Computed values

1. ZrSiC2 in P3m1, no. 156: PET-OMAD-S (machine-learned potential) cell volume per atom 13.2 Å3/atom
2. rock salt silver fluoride, +2.4% axial strain along [001] at fixed cross-section: DFT (PBEsol) (remark: doubtful) density of states within about 0.2 eV of the Fermi energy 0.223 states/eV per atom
3. Sc3BN4 in Pm, at 3 GPa: DFT (PBEsol) computed Eg^dir 0.956 eV
4. NaCsGeCl6 in F-43m, +1.6% biaxial strain in the (110) plane: CHGNet 0.3.0 (machine-learned potential) elastic strain energy -0.216 meV atom⁻¹, ⟨σ∥⟩ (tension positive) 0.292 GPa
5. barium lead zirconium oxide BaPbZr2O6 in P4/mmm, no. 123, [110] axis strained uniaxially by -3%: PET-OMAD-S (machine-learned potential) elastic strain energy 8.320 meV atom⁻¹, axial stress under uniaxial loading (tensile positive) -6.205 GPa
6. BaLaLi10 intermetallic in Pmmm, no. 47: DFT (PBEsol) ΔHf 0.12 eV/atom
7. Bi5GaSe4Te5 in P3m1: r2SCAN meta-GGA (remark: doubtful: the gap is so narrow that the bands may be inverted) orientationally averaged effective hole mass (harmonic average) 0.605 mₑ
8. scandium yttrium aluminum nitride Sc4YAlN6 in C2/m, no. 12: DFT (PBE) (remark: doubtful: the gap is so narrow that the bands may be inverted) orientationally averaged effective hole mass (harmonic average) 0.388 mₑ
9. HfSnS2Se2 in P3m1, no. 156, under 2 GPa pressure: DFT-LDA cell volume per atom 21.7 Å3/atom
10. tantalum tungsten selenide TaWSe4 in C2/m, no. 12, [001] axis strained uniaxially by +3%: PBE+D3(BJ) lattice constant a 25.85 Å, lattice parameter b 3.332 Å, lattice parameter c 5.984 Å, density ρ 9.014 g/cm^3, mean nearest-neighbour distance 2.559 Å, shortest bond length from Ta to its first coordination sphere 2.574 Å [measured: unstrained W0.50Ta0.50Se2 (alloy, CdCl2 type, R-3m): density 8.999 g/cm³ (powder, X-ray density)]
11. Sb2O3 (antimony trioxide) in Fd-3m, no. 227, (001) biaxial strain, ε = -0.5%: rev-vdW-DF2 elastic strain energy 0.240 meV atom⁻¹, ⟨σ∥⟩ (tension positive) -0.261 GPa
12. BaSrIrO4 in I4mm, +2.4% biaxial strain in the (001) plane: DFT (PBEsol) density of states within about 0.2 eV of the Fermi energy 0.591 states/eV per atom, elastic strain energy 15.34 meV atom⁻¹, ⟨σ∥⟩ (tension positive) 6.807 GPa
13. SiZr3O8 in Pmmm: PBE0 computed energy band gap 3.59 eV
14. Li2PbSn in P4/mmm, -1.5% uniaxial strain along [110]: DFT (PBE) (remark: doubtful) elastic strain energy 0.915 meV atom⁻¹
15. wurtzite aluminum antimonide in P63mc, no. 186, (0001) biaxial strain, ε = -4.5%: DFT (PBEsol) (remark: doubtful) ε(0) 12.8 [measured: unstrained AlSb (zincblende, F-43m): static permittivity 11]
16. η-AuSn4 in Ccce, no. 68: DFT (PBE) (remark: doubtful: it includes the strain energy of another functional's geometry) ΔHf -0.07 eV/atom [measured: AuSn4 (Aea2): formation enthalpy -39.5 kJ/mol (solution calorimetry)]